Computed values

ReTe2Cl12 (space group P-1, No. 2), +1.2% uniaxial strain along [001] / r2SCAN+rVV10 / net moment 0.20 μB per atom
Co4N (space group Pm-3m), -1% uniaxial strain along [001] / DFT-PBEsol / density of states within about 0.2 eV of the Fermi level 1.342 states/eV per atom / spin polarisation near the Fermi level -78.27 % / largest spin moment on one atom 1.896 μB / magnetocrystalline anisotropy (positive for an easy axis) 0.005 meV/atom / magnetocrystalline anisotropy per volume (positive for an easy axis) 0.084 MJ/m³ / orbital moment of the most magnetic element 0.064 μB [experimental value: Co4N (Pm-3m): ordered moment = 1.43 μB (film, for Co, 300 K, XMCD)]
Al3GaO4 (space group C2), +1% biaxial strain in the (001) plane / DFT-HSE06 / volume 13.1 Å³ per atom
cubic SrVO3 (space group Pm-3m) / r2SCAN+SOC / net moment 0.20 μB per atom
Mg4TiSnO8 (space group P-1, No. 2), -1.5% biaxial strain in the (001) plane / rigid-ion Morse (force field) / volume 12.1 Å³ per atom
matlockite-type BaFCl / DFT-PBEsol / density 4.663 g/cm³ / mean distance to the nearest neighbour 2.815 Å / lattice constant a 4.359 Å / lattice constant c 7.189 Å / mean distance from the Cl site to its 9 nearest neighbours 3.285 Å [experimental value: density = 4.51 g/cm³ (tetragonal, 291 K), a = 4.38, c = 7.23 Å (E01 type, X-ray diffraction)]
MnFe4Ni15 (space group P4/mmm, No. 123) / PET-OMat-S (machine-learned potential) (remark: without LO-TO splitting) / top optical phonon 284 cm⁻¹
ordered Ti2In0.5Ga0.5 (space group C2/m, No. 12) / BLYP / calculated band gap 0.00 eV
Na2HgSiS3Se (space group Cm, No. 8) / evGW0@r2SCAN / calculated band gap 2.73 eV
CoAg2Cu3 (space group P3m1) / DFT-r2SCAN / density 9.491 g/cm³ / mean distance to the nearest neighbour 2.572 Å / lattice constant a 2.674 Å / lattice constant c 13.14 Å / mean distance from the Co site to its 12 nearest neighbours 2.663 Å
C6H12N2Te4 (space group P-1, No. 2) / HSE06+D3 / volume 13.4 Å³ per atom
Nb3GaN (space group Cmcm, No. 63), +1.6% biaxial strain in the (001) plane, other dimensions held / optPBE-vdW / density of states within about 0.2 eV of the Fermi level 0.506 states/eV per atom
InGeP (space group R3m) / DFT-PBEsol / density of states within about 0.2 eV of the Fermi level 0.296 states/eV per atom / mean Fermi velocity 8.450 10⁵ m/s
MgTl2CdF6 (space group P4/mmm) / DFT-r2SCAN / calculated band gap 4.12 eV
C6Cl2N2S4 (space group P21/c), +2.4% biaxial strain in the (001) plane, other dimensions held / rVV10 (remark: doubtful) / hole mass (harmonic mean over directions) 3.805 m_e
TaPd (space group R-3m, No. 166) / DFT-PBEsol / energy of formation -0.15 eV per atom
Co3CuInBi (space group P3m1, No. 156) / TM / density of states within about 0.2 eV of the Fermi level 0.713 states/eV per atom / spin polarisation near the Fermi level -11.38 % / largest spin moment on one atom 0.812 μB
Ca3FeRuS8 (space group R3m, No. 160) / DFT-r2SCAN / density 3.092 g/cm³ / mean distance to the nearest neighbour 2.297 Å / lattice constant a 6.339 Å / lattice constant c 24.71 Å / mean distance from the S site to its first shell of neighbours 2.151 Å
Fe5Al2 (space group R-3m, No. 166) / DFT-PBEsol / density of states within about 0.2 eV of the Fermi level 0.685 states/eV per atom / spin polarisation near the Fermi level -22.78 % / largest spin moment on one atom 2.313 μB
Sn6SSe4Te (space group P3m1, No. 156) / DFT-HSE06 (remark: doubtful: it includes the strain energy of another functional's geometry) / energy of formation -0.36 eV per atom
As2S3 (space group P-1, No. 2) / HSE06+D3 / longest distance from S to its first shell of neighbours 2.264 Å
WFe3 (space group P4/mmm) / BEEF-vdW / calculated band gap 0.00 eV
CaCrO4 (space group Imma, No. 74) / PET-OMAD-S (machine-learned potential) / shear modulus (Hill average) 20.58 GPa / Young's modulus (Hill average) 52.51 GPa / highest zone-centre vibration of the computed cell 983.1 cm⁻¹ / Poisson's ratio (Hill average) 0.276 / longitudinal speed of sound in a polycrystal 4.602 km/s / transverse speed of sound in a polycrystal 2.560 km/s
Nb2FeCoNi2GaAl (space group Pmm2, No. 25) / PBEsol+DMFT / largest lasting moment of a d shell in the paramagnet 0.929 μB / largest instantaneous moment of a d shell 1.893 μB / mass enhancement of the quasiparticles 1.795
ScGaAl2O6 (space group P-3m1, No. 164) / PBEsol+SOC / calculated band gap 3.40 eV
IrNi3Si2 (space group P-6m2, No. 187) / DFT-HSE06 (remark: doubtful: it includes the strain energy of another functional's geometry) / energy of formation -0.50 eV per atom
C2F6Se (space group P21/m, No. 11) / HSE06+D3 / calculated smallest direct gap 4.385 eV
BaMgF4 (space group Cmcm, No. 63) / DFT-HSE06 / calculated smallest direct gap 9.259 eV [experimental value: BaMgF4 (Cmc21): optical gap = 9.5 eV (absorption onset from transmission and excitation spectra)]
InGa3Al2As2Sb4 (space group P1, No. 1), +2% uniaxial strain along [010] / HSE12 / calculated smallest direct gap 1.112 eV
ordered In2Se0.5S0.5 (space group Amm2, No. 38), +1.5% biaxial strain in the (001) plane / DFT-HSE06 / volume 26.6 Å³ per atom
Mn3Fe3Pd2Ni4 (space group P2/m, No. 10) / DFT-PBEsol / density of states within about 0.4 eV of the Fermi level 0.862 states/eV per atom / spin polarisation near the Fermi level -28.77 % / largest spin moment on one atom 3.344 μB
In3AlN2As2 (space group P3m1) / DFT-PBEsol / energy of formation 0.05 eV per atom